Simulation summary

* Mo1 S1 Te1 (R3m), atomically thin sheet, 1 layer: r²SCAN (remark: doubtful) electron affinity 4.96 eV
* MnS (R-3m), Fe substituting for Mn, 1 in 14: r²SCAN (remark: doubtful: it includes the strain energy of another functional's geometry) substitution energy 1.68 eV
* Cl2 F2 Mn1 Zn1 (Cmmm): PET-OMat-S (machine-learned potential) (remark: without LO-TO splitting) highest zone-center phonon 386 cm-1
* Nb1 Si4 Ti1(110) surface (F222), 8.3 Å film: r²SCAN surface energy 2.49 J/m2
* tungstenite (WS2) (P6_3/mmc), neutral H interstitial, 24-atom cell, W-rich: optB88-vdW (remark: doubtful: it includes the strain energy of another functional's geometry) formation energy 1.79 eV
* Al6SbPAs4 (Cm): GGA-PBE computed band gap 1.27 eV
* O5 Ta2(110) surface (Cmmm), 11.1 Å film: HSE ionization potential 7.59 eV
* NiSi2 (Fm-3m), (111) surface, 9.4 Å film: GGA-PBE density of states within about 0.2 eV of the Fermi level 0.366 states/eV per atom
* ordered AlSe0.625S0.375 (Pm), Cd incorporated on the Al sublattice (site 7 of 8), 1 in 16: PBE+D3(BJ) computed widest gap near the Fermi level 0.884 eV, computed gap between filled and empty levels 0.000 eV
* Mg1 O6 Zn5 (R3), neutral O vacancy (site 3 of 4), 24-atom cell: r²SCAN computed widest gap near the Fermi level 1.852 eV, computed gap between filled and empty levels 1.852 eV
* moganite (SiO2) (C2/c), (001) surface, 3.4 Å film: Tersoff (force field) surface energy 2.50 J/m2 [experiment: SiO2 (phase not stated): mean surface energy = 0.307 J/m² (silica)]
* Co1 Ge1 Ni1 Si1 (Pmm2): GGA-PBEsol lattice constant a 2.974 Å, lattice constant b 3.344 Å, lattice constant c 4.754 Å
* Mn4Cu (R-3m): GGA-PBEsol density of states within about 0.2 eV of the Fermi level 1.070 states/eV per atom
* Al1 In1 P1 Sb1 (P3m1): GGA-PBE density of states within about 0.4 eV of the Fermi level 0.122 states/eV per atom
* Al1 As6 Ga4 In1 (C222): rSCAN (remark: doubtful: it includes the strain energy of another functional's geometry) energy of mixing from InGa2As3 and AlGa2As3 in the I-4m2 structure -0.263 meV/atom
* Au1 Cs1 O1(100) surface (Cmcm), 8.7 Å film: HSE06@PBE computed smallest direct gap 2.117 eV
* NiSnBr6 (R3): rev-vdW-DF2 largest spin moment on one atom 1.333 μB
* As1 Ga1 In1 P1(11-20) surface (P3m1), 6.2 Å film: GGA-PBE ionization potential 5.39 eV
* Ni2 Sb1 Te2(11-20) surface (P6_3/mmc), 7.8 Å film: MACE-MPA-0 (machine-learned potential) surface energy 0.75 J/m2
* ordered Hf0.75Zr0.25C (Pmmm), neutral antisite Hf on the Zr sublattice, 32-atom cell: GGA-PBE (remark: doubtful) density of states within about 0.4 eV of the Fermi level 0.145 states/eV per atom
* zinc-blende GaAs (F-43m): DFT-LDA formation energy -0.32 eV/atom [experiment: formation enthalpy = -0.369 eV/atom (298 K)]
* HfTa3O8 (Pmmm): r²SCAN (remark: doubtful: it includes the strain energy of another functional's geometry) formation energy -2.99 eV/atom
* alpha-Ga2O3: GGA-PBE shear modulus (Hill average) 86.72 GPa, Young's modulus (Hill average) 227.2 GPa, elastic constant C11 351.7 GPa, elastic constant C12 161.1 GPa, elastic constant C13 113.8 GPa, elastic constant C33 323.5 GPa [experiment: Ga2O3 (C2/m): shear modulus = 79.9 GPa (single crystal, resonant ultrasound spectroscopy); Ga2O3 (R-3c): Young's modulus = 283.4 GPa (film, (0001) face, nanoindentation)]
* baddeleyite-type NbNO(010) surface (P2_1/c), 10.0 Å film: GGA-PBEsol ionization potential 3.11 eV
* Se1 Te1 W1 (P-6m2), Nb incorporated on the W sublattice (next to 6 Te), 1 in 8: r²SCAN+D3(BJ) lattice constant a 3.421 Å, lattice constant c 13.69 Å, mean distance from the doped site to its 6 nearest neighbours 2.760 Å, change in volume per atom 1.186 %
* wurtzite BP(10-10) surface (P6_3mc), 8.3 Å film: GGA-PBE ionization potential 5.24 eV
* ordered Hf0.6Ti0.4N(100) surface (C2/m), 13.6 Å film: PET-MAD-S 1.6 (machine-learned potential) surface energy 2.78 J/m2
* theta-TaN(11-20) surface (P-6m2), 5.9 Å film: GGA-PBE surface energy 3.02 J/m2
* ordered PdSi0.5Ge0.5 (Pmc2_1), Al incorporated on the Si sublattice, 1 in 8: PET-OMat-S (machine-learned potential) substitution energy -0.70 eV
* Ni1 Ru1 Si2(010) surface (Pmn2_1), 10.9 Å film: GGA-PBE work function 4.60 eV
* TaVNb2O10 (Cm): GGA-PBEsol hole mass (harmonic mean over directions) 3.023 m_e
* Ag1 Bi1 Br6 Cs1 K1 (F-43m): HSE06@PBE computed band gap 2.04 eV